| crystal | space group | system | method | lattice thermal conductivity (κ<sub>xx</sub> + κ<sub>yy</sub> + κ<sub>zz</sub>)/3 at 300 K [W/(m K)] | κ<sub>L</sub> (⊥ c, 300 K) [W/(m K)] | κ<sub>L</sub>,c(300 K) [W/(m K)] | lattice thermal conductivity (κ<sub>xx</sub> + κ<sub>yy</sub> + κ<sub>zz</sub>)/3 at 300 K with one isotope per element [W/(m K)] | measured |
|---|---|---|---|---|---|---|---|---|
| β-cristobalite SiO<sub>2</sub> | I-42d, #122 | -1% axial strain in the [110] direction | PET-MAD-S 1.6+D3(BJ) (machine-learned potential) | 12.09 | 12.62 | 11.03 | 12.11 | SiO2 (P3221): thermal conductivity = 10.5 W/(m K) (along c, at room temperature, by beam-offset frequency-domain thermoreflectance, on a single crystal); unstrained SiO2 (amorphous, vitreous silica): thermal conductivity = 1.4 W/(m K) (298 K); unstrained SiO2 (α): thermal conductivity = 6.8 W/(m K) (in the basal plane, 300 K) |
| wurtzite CdSe | - | - | PET-OMat-S (machine-learned potential) | 8.494 | 8.021 | 9.439 | 8.675 | thermal conductivity = 0.09 W/(cm K) (wurtzite, 300 K), thermal conductivity = 6.2 W/(m K) (hexagonal, point group 6mm, single crystal, in the basal plane, 293 K), thermal conductivity = 6.9 W/(m K) (hexagonal, single crystal, along c) |